r2SCAN run on CsTeSe3 (P2_1/c, no. 14) finished: volume = 35 Å³ per atom
r2SCAN run on Cd2GeTe4 (I-4, no. 82) finished: volume = 34 Å³ per atom
r2SCAN run on Ba3V2O3S4 (P63) finished: volume = 22 Å³ per atom [measured: volume 22.12 Å³/atom (293 K, diffraction)]
r2SCAN run on Sn5Zn2Cd3Cu10S20 (C2, no. 5) finished: volume = 21 Å³ per atom
r2SCAN run on AlCsO2 (Fd-3m, no. 227) finished: volume = 17 Å³ per atom [measured: volume 16.60 Å³/atom (diffraction)]
r2SCAN run on Al4ZnAs4Se (R3m, no. 160) finished: volume = 23 Å³ per atom
r2SCAN run on Ga16Co47Nb (Fmm2, no. 42) finished: volume = 12 Å³ per atom
r2SCAN run on BiZnMn (P2_1/m, no. 11) finished: volume = 21 Å³ per atom
r2SCAN run on WHf15O32 (P1, no. 1) finished: volume = 11 Å³ per atom
r2SCAN run on hexagonal ZnLiSb (P6_3mc, no. 186) finished: volume = 20 Å³ per atom
r2SCANh run on Ta3YN6 (P2_1/m, no. 11) finished: volume = 11 Å³ per atom
r2SCAN+rVV10 run on Ir3Ni (I4/mmm, no. 139) finished: volume = 13 Å³ per atom
r2SCAN run on CuP2 (P2_1/c, no. 14) finished: volume = 16 Å³ per atom [measured: volume 16.14 Å³/atom (diffraction)]
r2SCAN run on orthorhombic MoGe2 finished: volume = 16 Å³ per atom [measured: volume 15.65 Å³/atom (diffraction)]
r2SCAN run on AlHg2CuTe4 (Pmn2_1, no. 31) finished: volume = 31 Å³ per atom
r2SCAN+rVV10 run on beta-Lu2Si2O7 finished: volume = 13 Å³ per atom [measured: volume 12.51 Å³/atom (293 K, diffraction)]